[HSE06@PBE] LaTaN2O in Fmmm, +2% uniaxial strain along [010], other dimensions held: theoretical smallest direct gap = 1.840 eV; vs experiment: unstrained LaTaN2O (alloy, Imma): band gap = 2.0 eV (optical measurement)
[DFT (PBE)] Ge3Si3N8 in R3, No. 146: theoretical smallest direct gap = 3.025 eV
[GLLB-SC] InGa5N6 in Cm, +3% uniaxial strain along [001], other dimensions held: theoretical smallest direct gap = 1.901 eV
[DFT (PBE)] Mg2ZrO4 in Imma, No. 74, uniaxial strain ε = +3% along [010]: theoretical smallest direct gap = 3.978 eV
[HSE06@PBE] cesium hexafluorostannate in P-3m1, No. 164: theoretical smallest direct gap = 7.912 eV
[GW (G₀W₀@PBE)] ScInN2 in P4/mmm, No. 123, uniaxial strain ε = +1% along [110]: theoretical smallest direct gap = 1.183 eV
[DFT (PBE)] SbB5N6 in P3m1, No. 156, in the AlB5N6 lattice: theoretical smallest direct gap = 1.401 eV
[HSE06@PBE] GeI2, sheet: theoretical smallest direct gap = 3.225 eV
[GW (G₀W₀@PBE)] Sc3GaN4 in Cmmm, No. 65: theoretical smallest direct gap = 1.435 eV
[DFT (PBE)] zinc rhodium oxide spinel, (001) in-plane biaxial strain of +2%: theoretical smallest direct gap = 0.800 eV; vs experiment: unstrained ZnRh2O4 (normal spinel, Fd-3m): band gap = 2.1 eV (approximate value, ligand-field gap)
[DFT (PBE)] Cd3In2GeO8 in Cm, No. 8, uniaxial strain ε = -1% along [100]: theoretical smallest direct gap = 0.639 eV
[GW (G₀W₀@PBE)] MoSSe in P-6m2, -2.25% biaxial strain in the (0001) plane: theoretical smallest direct gap = 1.575 eV
[HSE06@PBE] MgCdZn2O4 in Pm, No. 6: theoretical smallest direct gap = 2.427 eV
[GW (G₀W₀@PBE)] ScPbPBr2 in P-6m2, No. 187: theoretical smallest direct gap = 1.608 eV
[PBE0] WMoSi4 in P2, No. 3, (100) in-plane biaxial strain of +0.5% (remark: doubtful: the step to a band edge, which was taken from another method's bands, may not hold here): theoretical smallest direct gap = 1.726 eV
[PBEsol+D3(BJ)] magnesium iodide in R-3m, No. 166: theoretical smallest direct gap = 3.509 eV